{"compound": "Pb₃STe₂", "space_group": "C2/m", "method": "HSE06", "volume [Å³/atom]": 31.9}
{"compound": "DyWB₄", "space_group": "Pbam", "method": "GGA-PBEsol", "volume [Å³/atom]": 10.3}
{"compound": "In4Sb4SeS3", "space_group": "Cm", "method": "r2SCAN+D3(BJ)", "volume [Å³/atom]": 31.4}
{"compound": "ZrV4IrGa2", "space_group": "I4/mmm", "method": "r²SCAN", "volume [Å³/atom]": 14.5}
{"compound": "RbNbCl₆", "space_group": "R3̄m", "method": "HSE06", "volume [Å³/atom]": 31.6}
{"compound": "CsCl-type LuCd", "method": "r²SCAN", "volume [Å³/atom]": 24.2}
{"compound": "Sc₄NiPt₃Se₁₄", "space_group": "R3̄m", "method": "r²SCAN", "volume [Å³/atom]": 21.8}
{"compound": "NaBi2NbO6", "space_group": "P21/c", "method": "r2SCAN+D3(BJ)-ATM", "volume [Å³/atom]": 13.6}
{"compound": "Ca₃Y₃AsP₂S₃", "space_group": "Cm", "method": "r2SCAN+rVV10", "volume [Å³/atom]": 23.4}
{"compound": "FePd4CoPt3", "space_group": "Cm", "method": "GGA-PBEsol", "volume [Å³/atom]": 14.1}
{"compound": "Hf₃Ir₂Cu", "space_group": "P2/m", "method": "GGA-PBEsol", "remark": "doubtful: it relaxed to a cell whose proportions differ from the given one's by over 8%", "volume [Å³/atom]": 16.9}
{"compound": "KScTeS", "space_group": "C2/m", "method": "WC", "volume [Å³/atom]": 27.3}
{"compound": "Zr₄RuAlC₂", "space_group": "P6̄m2", "method": "GGA-PBEsol", "volume [Å³/atom]": 16.1}
{"compound": "Hf2Ta3Sb4", "space_group": "Cm", "method": "GGA-PBEsol", "volume [Å³/atom]": 21.5}
{"compound": "RbMg₃CdP₃", "space_group": "Pmm2", "method": "PET-MAD-S 1.6+D3(BJ) (machine-learned potential)", "volume [Å³/atom]": 23.9}
{"compound": "NaAlF₄", "space_group": "Cmcm", "method": "PET-MAD-S 1.6 (machine-learned potential)", "volume [Å³/atom]": 11.8, "lab value": "volume = 11.86 Å³/atom (293 K, diffraction)"}
{"compound": "Ca2Pd2Cu", "space_group": "Immm", "method": "GGA-PBEsol", "volume [Å³/atom]": 20.0}
{"compound": "Pd₈Cd₅Au₃Bi₂", "space_group": "Cm", "method": "r²SCAN", "volume [Å³/atom]": 17.9}
{"compound": "Zn₂Ge₂TeSe", "space_group": "Pm", "method": "HSE06", "volume [Å³/atom]": 21.7}
{"compound": "ScTe4", "space_group": "P4/mcc", "method": "GGA-PBEsol", "volume [Å³/atom]": 30.2}
{"compound": "TiV₅Pt₂", "space_group": "P4̄m2", "method": "r²SCAN", "volume [Å³/atom]": 14.0}
{"compound": "SrCu4Sn2", "space_group": "I4/mcm", "method": "PET-OMAD-S (machine-learned potential)", "volume [Å³/atom]": 18.0}
{"compound": "VTeI", "space_group": "P2₁/m", "method": "r2SCAN+D3(BJ)", "volume [Å³/atom]": 29.0}
{"compound": "Cu₃AgHf₂P₄", "space_group": "Cm", "method": "PET-OMat-S (machine-learned potential)", "volume [Å³/atom]": 16.2}
{"compound": "Sr4Au2O", "space_group": "I4/mmm", "method": "MACE-MPA-0 (machine-learned potential)", "volume [Å³/atom]": 29.5}
{"compound": "CsTl2NbTe2Se2", "space_group": "Fmm2", "method": "HSE06", "volume [Å³/atom]": 37.9}
{"compound": "InB₂P₂As", "space_group": "P3m1", "method": "r²SCAN", "volume [Å³/atom]": 16.5}
{"compound": "NdCo₂P₂", "space_group": "I4/mmm", "method": "PET-OMat-S (machine-learned potential)", "volume [Å³/atom]": 14.8}
{"compound": "Ti₂Al₃", "space_group": "P4/m", "method": "PET-OMat-S (machine-learned potential)", "volume [Å³/atom]": 16.1}
{"compound": "Sc3NiZn2", "space_group": "Cmmm", "method": "GGA-PBEsol", "volume [Å³/atom]": 17.0}
{"compound": "Hf3ZrCo4Zn4", "space_group": "Cm", "method": "PET-OMat-S (machine-learned potential)", "volume [Å³/atom]": 15.2}
{"compound": "BaPtSn₃", "space_group": "Fmm2", "method": "MS-PBEl", "volume [Å³/atom]": 26.9}